Calculations on SrO₃ in Aea2, #41 (under 15 GPa) with GGA-PBEsol yield a volume of 11.8 A^3/atom.
Calculations on Mn₂WSi in Fm3̄m, #225 with LDA (remark: without LO-TO splitting) yield an ω_max(Γ) of 345 1/cm.
Calculations on Al₄N₃P in Cm, #8 with GGA-PBEsol yield a frequency of the highest optical mode at Γ in the computed cell of 640.1 1/cm.
Calculations on AlZn₂Pt in Pmmn, #59 with r²SCAN+rVV10 yield a calculated E_g of 0.00 eV.
Calculations on PdTi₆Sb₂ in P6̄2m, #189 with HSE yield a volume of 17.7 A^3/atom.
Calculations on YVO4 in I41/amd (at 1.5 GPa) with r²SCAN (remark: without LO-TO splitting) yield an ω_max(Γ) of 923 1/cm. Experimentally, YVO4 (I41/amd) at ambient pressure has a highest zone-centre phonon of 891 cm⁻¹ (powder, FT-Raman).
With HSE12, we obtain for ZrNa₂K₂S₃Se in Cm, #8 (remark: doubtful: the cells may differ in a second way, such as a distortion that only some of them made, so their differences needn't come from the stated change) a calculated E_g of 4.20 eV.
Calculations on InAl₂YO₆ in R3̄, #148 with SevenNet-l3i5 (machine-learned potential) yield an isotropic shear modulus μ (Hill approximation) of 63.70 GPa, a VRH Young's modulus of 164.1 GPa, a c11 of 278.9 GPa, a c12 of 105.8 GPa, a c13 of 59.25 GPa and a c33 of 189.5 GPa.